Computed values

formula & symmetry & system & functional & remark & result & expt. \\
\hline
trigonal CuLaS$_2$ & P3m1 & at 1 GPa & PET-OMAD-S (machine-learned potential) & - & atomic volume 21 Å³ per atom & CuLaS2 (P21/c) at ambient pressure: volume 20.86 Å³/atom (diffraction) \\
monoclinic Cd$_2$Hg$_2$Mg$_2$STe$_5$ & C2 & - & GGA-PBEsol & - & atomic volume 32 Å³ per atom & - \\
cubic Nb$_3$V & Fm-3m & - & PBEsol+SOC & - & calculated electronic band gap 0.0 eV & - \\
K4SeSO6 & P3m1 & - & OFR2 & doubtful: the cell and its end members may not have kept one structure & mixing energy relative to K$_2$SO$_3$ and K$_2$SeO$_3$ in the P-3m1 structure 1.492 meV per atom & - \\
tetragonal CuMg$_3$Pt$_2$ & P4/mmm & - & GGA-PBEsol & - & bulk modulus B 108 GPa & - \\
hexagonal Mo$_3$Ru$_4$V & P-6m2 & - & HSE06 & doubtful & atomic volume 14 Å³ per atom & - \\
HfSnO & P3m1 & - & GGA-PBEsol & - & minimum optical phonon frequency ω$_{min}$ at the Γ point (imaginary modes negative) 63.47 cm-1 & - \\
rhombohedral Ge$_3$Hg$_4$Si & R3m & on the lattice of Sn4SiGe3 & GGA-PBEsol & without LO-TO splitting & ω$_{max}$(Γ) 293 cm-1 & - \\
PdZn3 & P63/mmc & - & GGA-PBEsol & - & electronic density of states near the Fermi level (within about 0.2 eV) 0.287 states/eV per atom & - \\
triclinic Cd$_2$Mg$_4$S$_3$Te$_3$ & P1 & - & GGA-PBEsol & - & speed of sound (shear waves, polycrystal) 1.921 km s⁻¹; Debye temperature from elastic constants 212.1 K & - \\
B2 MnZn & Pm-3m & on the lattice of MnAl & WC & - & magnetic moment 1.5 Bohr magnetons per atom & - \\
monoclinic Ge$_3$SeSnTe$_3$ & Pm & -1.5% biaxial strain in the (001) plane & HISS & - & calculated electronic band gap 0.4 eV & - \\
rhombohedral Br$_6$CuHfLi & R3 & +0.75% shear strain between [1-100] and [0001] & optB88-vdW & - & ΔE vs. the undeformed cell 0.033 meV per atom; τ$_{shear}$ 0.043 GPa & - \\
orthorhombic AlHf$_2$N & Immm & - & HSE06 & - & atomic volume 16 Å³ per atom & - \\
monoclinic CdH$_2$O$_2$ & - & +2% biaxial strain in the (001) plane & r²SCAN & - & atomic volume 10 Å³ per atom & unstrained CdH2O2 (Cm): volume 9.85 Å³/atom (diffraction) \\
orthorhombic Cu$_2$O$_6$SnTi & Pmm2 & - & rVV10 & not the ground state; without LO-TO splitting & ω$_{max}$(Γ) 709 cm-1 & - \\
AlB4N3P2 & Imm2 & - & GGA-PBEsol & - & bulk modulus B 204 GPa & - \\
orthorhombic MgO$_3$Zn$_2$ & Pmn2$_1$ & - & GGA-PBEsol & - & minimum optical phonon frequency ω$_{min}$ at the Γ point (imaginary modes negative) 67.14 cm-1; lattice thermal conductivity (κ$_{xx}$ + κ$_{yy}$ + κ$_{zz}$)/3 at room temperature 25.02 W m⁻¹ K⁻¹; orientation-averaged phonon thermal conductivity at room temperature for isotopically pure material 26.62 W m⁻¹ K⁻¹ & - \\
orthorhombic C$_4$Nb$_3$Ti & Cmmm & - & MACE-MPA-0 (machine-learned potential) & - & bulk modulus B 313 GPa & - \\
rhombohedral Ta$_4$W & R-3m & on the lattice of V4W & HSE06 & - & minimum optical phonon frequency ω$_{min}$ at the Γ point (imaginary modes negative) 170.5 cm-1 & - \\
orthorhombic AuCa$_2$ & Cmce & -0.5% uniaxial strain along [100] & GGA-PBEsol & - & atomic volume 33 Å³ per atom & - \\
tetragonal CaIn$_2$Se$_4$ & I422 & - & HSE06 & - & calculated minimum direct band gap 2.534 eV & - \\
trigonal Si$_2$Te$_3$ & P-31m & - & rVV10 & - & bulk modulus B 32 GPa & - \\
rhombohedral C$_2$Nb$_2$W & R3m & - & GGA-PBEsol & - & minimum optical phonon frequency ω$_{min}$ at the Γ point (imaginary modes negative) 114.1 cm-1; e-ph resistivity at room temperature (I ∥ ab) 24.57 μΩ-cm; c-axis electron-phonon resistivity at room temperature 16.92 μΩ-cm; λ 0.714; mean free path of electrons at room temperature 4.151 nm & - \\